DFT results

Task: estimate the DFT-PBEsol result for LaPbO (#129).
Answer: calculated Eg 0.00 eV

Task: estimate the MACE-MPA-0 (machine-learned potential) result for ordered AgCa₀.₅Sr₀.₅Cl₃ (#146).
Answer: single-crystal elastic constant C44 6.22 GPa, ν (Hill average) 0.398, vL (polycrystal) 3.484 km/s, vt (polycrystal) 1.435 km/s and θD from elastic constants 159.3 K

Q: What does HSE06+D3(BJ) give for ordered Sn₀.₂₅Ge₀.₇₅S₀.₅Se₁.₅ (#6)?
A: The calculated Eg is 0.28 eV.

Q: What does vdW-DF2 give for ordered Rb₀.₅Li₀.₅Br (#71) ([100] axis strained uniaxially by +1.5%)?
A: The volume is 33.1 Å³/atom.
Experiment gives unstrained Rb0.5Li0.5Br (Cmcm) a volume of 31.56 Å³/atom (diffraction).

Q: What does hybrid DFT (HSE06) give for GeTiO₄ (#13) (constrained to the GeSiO₄ lattice)?
A: The calculated direct band gap is 4.782 eV.

Task: estimate the SevenNet-l3i5 (machine-learned potential) result for Li₂SrPbBi₂ (#164).
Answer: Hill shear modulus 5.60 GPa, polycrystalline Young's modulus (Hill) 15.43 GPa, single-crystal elastic constant C11 34.10 GPa, single-crystal elastic constant C12 19.22 GPa, single-crystal elastic constant C13 17.11 GPa and single-crystal elastic constant C33 21.64 GPa

Task: estimate the MS2 result for LaMg2Si2 (I4/mmm).
Answer: density of states within about 0.2 eV of the Fermi energy 0.428 states/eV per atom

Task: estimate the DFT-PBEsol result for ordered Hg₀.₅Zn₀.₅Se₀.₇₅Te₀.₂₅ (#115).
Answer: bulk modulus 54 GPa

Task: estimate the PET-MAD-S 1.6 (machine-learned potential) result for MgV₄InN₂ (#187).
Answer: single-crystal elastic constant C44 65.28 GPa, ν (Hill average) 0.281, vL (polycrystal) 5.888 km/s, vt (polycrystal) 3.250 km/s and θD from elastic constants 458.0 K

Task: estimate the DFT (LDA) result for In₅GaN₆ (#156) (remark: doubtful: it includes the strain energy of another functional's geometry).
Answer: E_f -0.26 eV/atom

Q: What does HSEsol give for AgSeO3 (P21/m)?
A: The bulk modulus is 84 GPa.

Task: estimate the hybrid DFT (HSE06) result for LaCo₂Ga₂B (#123).
Answer: magnetization M 0.35 Bohr magnetons per atom

Q: What does evGW0@r2SCAN give for SrK₂O₂ (#12)?
A: The calculated Eg is 1.18 eV.

Q: What does r2SCAN+D3(BJ)-ATM give for ordered Ti₂BiSb₂.₅As₀.₅ (#38)?
A: The density of states within about 0.4 eV of the Fermi energy is 0.382 states/eV per atom.

Task: estimate the hybrid DFT (HSE06) result for Ca₃SeC₃ (#187) ([0001] axis strained uniaxially by -0.75%) (remark: without LO-TO splitting).
Answer: highest optical phonon frequency at Γ 1767 cm-1

Task: estimate the r2SCAN+rVV10+SOC result for PbSnSeS (#25) (+2% (100) biaxial strain).
Answer: volume 27.4 Å³/atom